Benchmark for CaRh2B2 (Fddd)

Volume. Calculations give 14.12 Å³/atom with PET-OMAD-S (machine-learned potential), 14.82 Å³/atom with MACE-MPA-0 (machine-learned potential), 14.36 Å³/atom with r²SCAN, 14.26 Å³/atom with r²SCAN+rVV10, 14.57 Å³/atom with PBE, 14.36 Å³/atom with r²SCAN+SOC and 14.15 Å³/atom with PBEsol. In the lab it is 14.29 Å³/atom (diffraction).